First-principles data

crystal & symmetry & theory & formation energy [eV/atom] & experimental value \\
\hline
ScZr2B2N2 & R-3m, No. 166 & optB86b-vdW & -1.65 & - \\
Sc6OsCu5 & Immm, No. 71 & r2SCAN meta-GGA & -0.32 & - \\
KCuO2 (potassium cuprate(III)) & Pmmm, No. 47 & HSE06 hybrid DFT & -0.90 & - \\
Ta3Sn & Cmcm, No. 63 & DFT (PBEsol) & 0.01 & - \\
MgWO4 (magnesium tungstate) & P-1, No. 2 & r2SCAN meta-GGA & -2.59 & MgWO4 (P2/c): formation enthalpy = -366.3 kcal/mol (298 K) \\
HfSiAs & P4/nmm & r2SCAN meta-GGA & -0.75 & - \\
FeIrSb5Te & C2/m & r2SCAN meta-GGA & -0.20 & - \\
Zr5ReOs4 & R-3m, No. 166 & r2SCAN meta-GGA & -0.57 & - \\
Li2Ga & Cmcm, No. 63 & r2SCAN meta-GGA & -0.30 & formation enthalpy = -73.8 kJ/mol (by direct reaction calorimetry) \\
CuBe & Pm-3m & r2SCAN meta-GGA & -0.11 & - \\
YAuO2 & P2/c, No. 13 & r2SCAN meta-GGA & -2.38 & - \\
CaIn2N2 & R-3m & r2SCAN+rVV10 & -0.63 & - \\